Calculated properties

We ran DFT-r2SCAN on Al2BP3 (P3m1) (+3% uniaxial strain parallel to [0001]) and found that its calculated direct gap Eg,dir is 1.631 eV. When LaPbSbO6 (P312) (pressurized to 10 GPa) is calculated with DD-r2SCANH, the calculated Eg is 5.03 eV. When TlAlF4 (P4/mmm) is calculated with r2SCAN+SOC, the calculated Eg is 4.48 eV. When InRhPdZn (F-43m) (lattice fixed to that of CdRhPdZn) is calculated with DFT-r2SCAN, the average DOS within approximately ±0.2 eV of the Fermi level is 0.462 states/eV per atom and the average vF is 5.631 10⁵ m/s. Measurements on BN (F-43m) find a volume of 5.91 Å³/atom (diffraction). We ran PET-OMat-S (machine-learned potential) on w-BN and found that its average volume per atom is 6.0 A^3/atom. We ran HISS on Nb3Co2Cu (P-3m1) (uniaxial strain ∥ [11-20]: +2%, transverse dimensions constant) and found that its average DOS within approximately ±0.2 eV of the Fermi level is 0.495 states/eV per atom, its strain-induced change in total energy is 5.934 meV atom⁻¹ and its σ_uniaxial (tensile > 0) is 6.637 GPa. When unstrained Al (Fm-3m) is measured, the band gap is 0 eV (a metal, no gap). When hexagonal close-packed Al (-0.8% uniaxial strain parallel to [0001]) is calculated with GW (G0W0@PBEsol), the calculated Eg is 0.00 eV. When PbCaF4 (I4_1/amd) is calculated with optB86b-vdW (remark: doubtful: it includes the strain energy of another functional's geometry), the formation energy from the elements is -3.32 eV/atom.